| Compound | Symmetry | System | Theory | Remark | Result | experimental value |
|---|---|---|---|---|---|---|
| trigonal HfSn3S4Se4 | P3m1, no. 156 | - | r²SCAN+D3(BJ) | - | calculated widest gap near the Fermi level 0.930 eV; calculated gap between filled and empty levels 0.930 eV | - |
| Sc2In3Ga3N8 | Cm | neutral In vacancy (site 2 of 3), 32-atom cell | HSE06 | - | calculated widest gap near the Fermi level 1.286 eV; calculated gap between filled and empty levels 1.286 eV; net spin moment of the cell 3 μB; largest spin moment on one atom 0.724 μB | - |
| monoclinic SrCa2PbTe4 | P2/m, no. 10 | - | HSE06 | - | calculated widest gap near the Fermi level 2.696 eV; calculated gap between filled and empty levels 2.696 eV | - |
| RbCl3 | R-3m | F substituting for Cl (2-fold site), 4.17% F | TM | - | calculated widest gap near the Fermi level 1.858 eV; calculated gap between filled and empty levels 1.858 eV | - |
| monoclinic W3MoSe7Te | Pm, no. 6 | S_Se defect (site 5 of 7), site fraction 1/28 | DD-r²SCANH | - | calculated widest gap near the Fermi level 1.326 eV; calculated gap between filled and empty levels 1.326 eV | - |
| monoclinic Ga2AlN3 | Cc, no. 9 | P_N defect (site 2 of 3), site fraction 1/24 | CAM-B3LYP | - | calculated widest gap near the Fermi level 6.470 eV; calculated gap between filled and empty levels 6.470 eV | Ga2AlN3 (alloy, P63mc): band gap = 4.09 eV (film, photoluminescence peak) |
| triclinic Pb6SSe4Te | P1, no. 1 | neutral S_i defect, 36-atom supercell | CAM-B3LYP | doubtful | calculated widest gap near the Fermi level 3.260 eV; calculated gap between filled and empty levels 3.260 eV | - |
| orthorhombic InBr | Cmcm, no. 63 | neutral V_Br defect, 24-atom supercell | r²SCAN | - | calculated widest gap near the Fermi level 0.719 eV; calculated gap between filled and empty levels 0.000 eV | InBr (Cmcm): band gap = 2.13 eV (an indirect exciton gap, at 2 K, by wavelength-modulated absorption, on a single crystal) |
| tetragonal CsMg2Zn2As3 | P-4m2, no. 115 | K_Cs defect, site fraction 1/4 | HSE06 | - | calculated widest gap near the Fermi level 1.569 eV; calculated gap between filled and empty levels 1.569 eV | - |
| monoclinic LaAlTa2O8 | Cm, no. 8 | - | HSE06 | - | calculated widest gap near the Fermi level 4.978 eV; calculated gap between filled and empty levels 4.978 eV | - |
| orthorhombic PtCuPS2 | Cmc21, no. 36 | neutral Ar_i defect, 30-atom supercell | B1WC | doubtful | calculated widest gap near the Fermi level 0.939 eV; calculated gap between filled and empty levels 0.939 eV | - |
| Li2HgBr4 | P-42m | - | HSE06 | - | calculated widest gap near the Fermi level 3.360 eV; calculated gap between filled and empty levels 3.360 eV | - |
| chalcopyrite AgGaSe2 | I-42d, no. 122 | - | EV93 | - | calculated widest gap near the Fermi level 0.938 eV; calculated gap between filled and empty levels 0.938 eV | band gap = 1.8 eV (chalcopyrite, 298 K, direct) |
| tetragonal Cd4ZnSeTe4 | I-4m2, no. 119 | neutral Cd_Te defect (next to 2 Cd and 2 Zn), 30-atom supercell | HSE06 | - | calculated widest gap near the Fermi level 0.686 eV; calculated gap between filled and empty levels 0.686 eV | - |
| orthorhombic InPb2I5 | Fmmm, no. 69 | - | WC | - | calculated widest gap near the Fermi level 1.729 eV; calculated gap between filled and empty levels 1.729 eV | - |
| α-GeTe | R3m | - | r²SCAN | - | calculated widest gap near the Fermi level 0.584 eV; calculated gap between filled and empty levels 0.584 eV | band gap = 0.6 eV (distorted rock salt) |
| huanzalaite (MgWO4) | - | Y_Mg defect, site fraction 1/4 | WC | - | calculated widest gap near the Fermi level 3.253 eV; calculated gap between filled and empty levels 0.189 eV | undoped MgWO4 (wolframite, P2/c): band gap = 4.06 eV (direct, optical absorption) |
| rhombohedral Ba2AuN | R-3m, no. 166 | As_N defect, site fraction 1/13 | HSE06 | - | calculated widest gap near the Fermi level 1.218 eV; calculated gap between filled and empty levels 1.218 eV | - |
| monoclinic Ga2Al5P5As2 | Cm, no. 8 | Cd_Ga defect (next to 3 As and 1 P), dopant: Cd, 16.7% | HSE06 | - | calculated widest gap near the Fermi level 1.536 eV; calculated gap between filled and empty levels 0.000 eV | - |
| rhombohedral ordered Ba0.8Sr0.2Te | R-3m, no. 166 | - | HSE06 | - | calculated widest gap near the Fermi level 2.317 eV; calculated gap between filled and empty levels 2.317 eV | - |
| monoclinic Pb5ZnS5Te | Cm, no. 8 | Cl_S defect (site 1 of 5), site fraction 1/10 | HSE06 | - | calculated widest gap near the Fermi level 1.155 eV; calculated gap between filled and empty levels 0.000 eV | - |
| rhombohedral Sc3InGaN5 | R3m, no. 160 | neutral O_i defect, 40-atom supercell | SCAN0 | - | calculated widest gap near the Fermi level 2.740 eV; calculated gap between filled and empty levels 2.740 eV | - |
| trigonal HgZn2SSe2 | P3m1, no. 156 | Li_Hg defect, site fraction 1/4 | HSE06 | doubtful | calculated widest gap near the Fermi level 1.455 eV; net spin moment of the cell 0.000 μB; largest spin moment on one atom 0.000 μB | - |
| tetragonal Mg5ZnO6 | P-4m2, no. 115 | N_O defect (site 1 of 3), site fraction 1/12 | r²SCANh | - | calculated widest gap near the Fermi level 2.393 eV; calculated gap between filled and empty levels 2.393 eV; net spin moment of the cell 1 μB; largest spin moment on one atom 0.547 μB | - |